{"compound": "In3GaP4", "space_group": "Amm2", "system": "Cd_In defect (site 2 of 2), 1 in 12", "method": "PBEsol", "computed widest gap near the Fermi level [eV]": 0.458, "computed gap between filled and empty levels [eV]": 0.000, "observed": "In0.75Ga0.25P (P63mc): band gap 1.6 eV (nanostructure, 10 K, photoluminescence assigned to band-to-band emission)"}
{"compound": "CdZnSSe", "space_group": "P3m1", "system": "Cd_S⁰ defect, 36-atom cell", "method": "HSEsol", "remark": "doubtful: the step to a band edge, which was taken from another method's bands, may not hold here", "computed widest gap near the Fermi level [eV]": 1.560, "observed": "Cd0.5Zn0.5S0.5Se0.5 (wurtzite, P63mc): band gap 2.45 eV (film, 300 K, optical transmission)"}
{"compound": "rock-salt tin monotelluride", "space_group": "Fm-3m", "system": "Va_Te⁰ defect, 32-atom cell", "method": "PBE0@PBE", "computed widest gap near the Fermi level [eV]": 0.909, "computed gap between filled and empty levels [eV]": 0.909, "observed": "undoped SnTe (Fm-3m): band gap 0.2 eV"}
{"compound": "HAlO2", "space_group": "Pa-3", "method": "HSE06+D3(BJ)", "computed widest gap near the Fermi level [eV]": 7.391, "computed gap between filled and empty levels [eV]": 7.391}
{"compound": "θ-aluminium oxide", "space_group": "C2/m", "system": "Va_O⁰ defect (site 1 of 3), 30-atom cell", "method": "PBE0@PBE", "computed widest gap near the Fermi level [eV]": 4.953, "computed gap between filled and empty levels [eV]": 4.953, "observed": "undoped Al2O3 (θ, C2/m): band gap 7.4 eV"}
{"compound": "hafnium titanate (HfTiO4)", "space_group": "Pmn21", "system": "Va_Hf⁰ defect, 24-atom cell", "method": "r2SCAN", "computed widest gap near the Fermi level [eV]": 2.277, "computed gap between filled and empty levels [eV]": 1.187, "observed": "HfTiO4 (orthorhombic, Pbcn): optical gap 3.42 eV (nanostructure, nanocrystalline sputtered film, allowed indirect transition, optical transmission)"}
{"compound": "AlBP2", "space_group": "P3m1", "method": "PBEsol", "computed widest gap near the Fermi level [eV]": 0.319, "computed gap between filled and empty levels [eV]": 0.319}
{"compound": "HfZrGe2O8", "space_group": "C2", "method": "r2SCAN", "computed widest gap near the Fermi level [eV]": 4.693, "computed gap between filled and empty levels [eV]": 4.693}
{"compound": "GaAlO3", "space_group": "Cm", "method": "HSE06@PBE", "computed widest gap near the Fermi level [eV]": 5.016, "computed gap between filled and empty levels [eV]": 5.016, "observed": "GaAlO3 (alloy, R-3c): band gap 6.45 eV (film, XPS energy-loss onset)"}
{"compound": "Al2SeS", "system": "Va_Al⁰ defect (next to 1 Al and 3 S) in a sheet, 36-atom cell", "method": "HSE03", "computed widest gap near the Fermi level [eV]": 1.864, "computed gap between filled and empty levels [eV]": 0.272, "net spin moment of the cell [μB]": 1, "largest spin moment on one atom [μB]": 0.081}
{"compound": "stishovite (silicon dioxide)", "space_group": "P42/mnm", "method": "LDA", "computed widest gap near the Fermi level [eV]": 5.684, "computed gap between filled and empty levels [eV]": 5.684, "observed": "optical gap 8.75 eV (single crystal, 290 K, optical absorption threshold)"}
{"compound": "MgZnO2", "space_group": "P3m1", "system": "In_Zn defect, 1 in 9", "method": "BLYP", "computed widest gap near the Fermi level [eV]": 1.777, "computed gap between filled and empty levels [eV]": 0.000, "observed": "Mg0.5Zn0.5O (alloy): band gap 4.5 eV (film)"}
{"compound": "Ga2AlAs3", "space_group": "P21", "method": "HSE06@PBE", "computed widest gap near the Fermi level [eV]": 1.679, "computed gap between filled and empty levels [eV]": 1.679}
{"compound": "GaAl3N4", "space_group": "P3m1", "system": "under +3% of biaxial strain in the (0001) plane", "method": "r2SCAN", "computed widest gap near the Fermi level [eV]": 3.498, "computed gap between filled and empty levels [eV]": 3.498, "observed": "Al0.75Ga0.25N (alloy, wurtzite, P63mc): band gap 5.25 eV (film, 300 K, deep-UV photoluminescence)"}
{"compound": "Sc2Ge2Te5", "space_group": "P-3m1", "system": "In substituting for Ge, 1 in 8", "method": "rVV10", "computed widest gap near the Fermi level [eV]": 0.378, "computed gap between filled and empty levels [eV]": 0.000}
{"compound": "scheelite-type sodium rhenate(VII)", "system": "N_O defect, 12.5% N", "method": "HSEsol", "computed widest gap near the Fermi level [eV]": 2.098, "computed gap between filled and empty levels [eV]": 1.661, "net spin moment of the cell [μB]": 1, "largest spin moment on one atom [μB]": 0.534}
{"compound": "SnSiO4", "space_group": "I41/amd", "method": "LDA", "computed widest gap near the Fermi level [eV]": 2.407, "computed gap between filled and empty levels [eV]": 2.407}
{"compound": "C4Si", "space_group": "R-3m", "system": "Va_C⁰ defect (site 4 of 4), 70-atom cell", "method": "PBE", "remark": "doubtful: the moment doesn't fit the electron count, so bands are partly filled on this k-mesh", "computed widest gap near the Fermi level [eV]": 0.697, "computed gap between filled and empty levels [eV]": 0.000}
{"compound": "anatase hafnium dioxide", "space_group": "I41/amd", "system": "Va_O⁰ defect, 30-atom cell", "method": "PBEsol", "computed widest gap near the Fermi level [eV]": 2.931, "computed gap between filled and empty levels [eV]": 1.286, "observed": "undoped HfO2 (phase not stated): band gap 5.65 eV (300 K)"}
{"compound": "Hf2GeSiO8", "space_group": "I-4m2", "system": "Va_Hf⁰ defect (site 2 of 2), 48-atom cell", "method": "AM05", "computed widest gap near the Fermi level [eV]": 4.583, "computed gap between filled and empty levels [eV]": 0.000}
{"compound": "MnNiP2S6", "space_group": "C2", "method": "PBEsol", "computed widest gap near the Fermi level [eV]": 0.227, "computed gap between filled and empty levels [eV]": 0.227}
{"compound": "Al8Se5S3", "space_group": "P3m1", "system": "Sn_Al defect (site 5 of 8), 1 in 24", "method": "rSCAN", "computed widest gap near the Fermi level [eV]": 1.122, "computed gap between filled and empty levels [eV]": 0.000}
{"compound": "SmSI-type hafnium chloronitride", "system": "under +1.6% of biaxial strain in the (0001) plane (on the ordered crystal's own axes)", "method": "B3LYP+D3(BJ)", "computed widest gap near the Fermi level [eV]": 3.678, "computed gap between filled and empty levels [eV]": 3.678, "observed": "unstrained HfNCl (β, R-3m): band gap 3.5 eV (indirect, approximate)"}
{"compound": "PbF2", "space_group": "Fm-3m", "system": "Cl substituting for F, 1 in 16", "method": "PBEsol", "computed widest gap near the Fermi level [eV]": 4.016, "computed gap between filled and empty levels [eV]": 4.016, "observed": "undoped PbF2 (CaF2 type, Fm-3m): band gap 5.0 eV (approximate)"}
{"compound": "GeSi5N8", "space_group": "I-4", "system": "Va_Si⁰ defect (site 2 of 2), 28-atom cell", "method": "HSE06", "computed widest gap near the Fermi level [eV]": 2.508, "computed gap between filled and empty levels [eV]": 1.446, "net spin moment of the cell [μB]": 4, "largest spin moment on one atom [μB]": 0.527}
{"compound": "WMoSe4", "space_group": "P-6m2", "system": "W_Mo⁰ defect, under +0.75% of biaxial strain in the (0001) plane, 24-atom cell", "method": "HSE06@PBE", "computed widest gap near the Fermi level [eV]": 1.247, "computed gap between filled and empty levels [eV]": 1.247, "observed": "Mo0.5W0.5Se2 (monolayer, P63/mmc): optical gap 1.57 eV (monolayer, 300 K, photoluminescence)"}
{"compound": "Rb2MnS2", "space_group": "Ibam", "system": "Au substituting for Mn, 1 in 6", "method": "PBE", "remark": "not the ground state", "computed widest gap near the Fermi level [eV]": 0.924, "computed gap between filled and empty levels [eV]": 0.000}
{"compound": "montroydite (HgO)", "space_group": "Pnma", "system": "Cu substituting for Hg, 1 in 16", "method": "rVV10", "computed widest gap near the Fermi level [eV]": 0.434, "computed gap between filled and empty levels [eV]": 0.434, "observed": "undoped HgO (Pnma): band gap 2.19 eV (powder, photoconductivity)"}
{"compound": "SnSi2O6", "space_group": "C2", "method": "r²SCANh", "computed widest gap near the Fermi level [eV]": 4.924, "computed gap between filled and empty levels [eV]": 4.924}
{"compound": "YScAlN3", "space_group": "P1", "system": "Va_Y⁰ defect (site 2 of 2), 24-atom cell", "method": "LDA", "remark": "doubtful: the moment doesn't fit the electron count, so bands are partly filled on this k-mesh", "computed widest gap near the Fermi level [eV]": 0.530, "computed gap between filled and empty levels [eV]": 0.000}
{"compound": "corundum-type indium sulphide", "system": "Cd_In defect, 25% Cd", "method": "PBEsol+D3", "computed widest gap near the Fermi level [eV]": 0.909, "computed gap between filled and empty levels [eV]": 0.000, "observed": "undoped In2S3 (β, I41/amd): band gap 2.1 eV (indirect)"}
{"compound": "B6P5N", "space_group": "Cm", "system": "Ge_B defect (site 4 of 4), 1 in 24", "method": "r2SCAN", "computed widest gap near the Fermi level [eV]": 1.246, "computed gap between filled and empty levels [eV]": 0.000}